Simulation summary

Crystal, Space group, System, measured, Method, Remark, Result
CuIn, "P63/mmc, #194", "Sn_In defect, 1 in 12", -, HSE06, doubtful, average DOS within approximately ±0.4 eV of the Fermi level 0.334 states/eV per atom
Y3RhIn3Ge2, "P-62m, #189", -, -, PET-OMAD-S (machine-learned potential), -, mean atomic volume 21.4 Å³ per atom
La2CuSi, "R3m, #160", "(11-20) facet, 8.4 Å film", -, HISS, doubtful: it includes the strain energy of another functional's geometry, E_surf 0.96 J/m^2
Sr2MgSb2, "Cmc21, #36", "(100) facet, 4.7 Å film", -, HISS, -, "computed direct gap Eg,dir 1.107 eV"
Mo2CoNi2Si4, "P-3m1, #164", "(11-20) facet, 7.5 Å film", -, r2SCAN, -, mean nearest-neighbor separation 2.299 Å; extent of the slab's atomic coordinates along the surface normal 5.821 Å; smallest interatomic separation 2.236 Å
Ba3Ge4, "Immm, #71", "(100) facet, 10.6 Å film", -, HISS, -, computed electronic band gap 0.00 eV
Ca2PdNi3As4, "P-4m2, #115", "Au_Pd defect, 1 in 4", -, LDA, -, average DOS within approximately ±0.4 eV of the Fermi level 0.533 states/eV per atom
In2Ga2STe5, Cm, "neutral Ga vacancy (site 2 of 2), 30-atom cell", -, PBEsol, -, average DOS within approximately ±0.4 eV of the Fermi level 0.211 states/eV per atom
NiAs-type aluminum arsenide, -, "Cd_Al defect, 1 in 24", -, r2SCAN, -, average DOS within approximately ±0.4 eV of the Fermi level 0.237 states/eV per atom
ordered SrMg0.5Zn0.5, "R3m, #160", -, -, rVV10, -, average DOS within approximately ±0.4 eV of the Fermi level 0.972 states/eV per atom
YbB6 (ytterbium hexaboride), "Pm-3m, #221", "(110) facet, 14.5 Å film", "bulk YbB6 (cubic hexaboride (CsCl-type arrangement), Pm-3m): band gap 0.32 eV (single crystal, 30 K, ARPES with K-dosing and non-parabolic dispersion fits)", HSE06, 4f levels left out, computed electronic band gap 0.00 eV
VAl12, Im-3, "Ga substituting for Al, 1 in 24", -, r2SCAN-L, -, average DOS within approximately ±0.4 eV of the Fermi level 0.517 states/eV per atom
IrNi3Si2, "Pmc21, #26", "V_Si^{0} defect (next to 4 Ir and 5 Ni), 24-atom cell, from the pure elements", -, PBEsol, -, E_form 3.27 eV
IrCo2Ni2Al5, "P4mm, #99", -, -, PET-OMat-S (machine-learned potential), -, bulk elastic modulus 174 GPa
AlB2N3, "Pm, #6", "N_i^{0} defect, 48-atom cell", -, PBEsol, -, total magnetization of the cell 1 μ_B; maximum site-projected spin moment 0.362 μ_B
TiW4, "I4/m, #87", "(110) facet, 10.0 Å film", -, LDA, -, electron work function 3.91 eV
L10 VIr, -, "Si_Ir defect, 1 in 16", -, r2SCAN+rVV10, -, average DOS within approximately ±0.4 eV of the Fermi level 0.918 states/eV per atom
vanadium aluminum carbide MAX phase, -, "W_V defect, 1 in 16", -, HSE06, -, average DOS within approximately ±0.4 eV of the Fermi level 0.386 states/eV per atom
Fe3Ir, "Fm-3m, #225", "Mn_Fe defect (next to 8 Fe), 1 in 24", -, r2SCAN+rVV10, -, average DOS within approximately ±0.4 eV of the Fermi level 0.475 states/eV per atom; near-EF spin polarization -28.44 %; total magnetization of the cell 77.24 μ_B; maximum site-projected spin moment 3.594 μ_B
HfZrV4, F-43m, "Ti substituting for Hf, 1 in 4", -, PBEsol, -, average DOS within approximately ±0.4 eV of the Fermi level 1.842 states/eV per atom
Mg2Rh2Al, P4/mbm, "(100) surface, 12.6 Å film", -, LDA, -, electron work function 3.95 eV
β-PbO2, P42/mnm, "(110) surface, 7.1 Å film", -, HSE06, -, electron affinity 7.40 eV
LaRhAsO, "P4/nmm, #129", -, -, AM05, doubtful: it includes the strain energy of another functional's geometry, enthalpy of formation -1.97 eV per atom
ScAg2Zn, P4mm, "neutral Ag-on-Sc antisite, 32-atom cell", -, PBEsol, -, average DOS within approximately ±0.4 eV of the Fermi level 0.550 states/eV per atom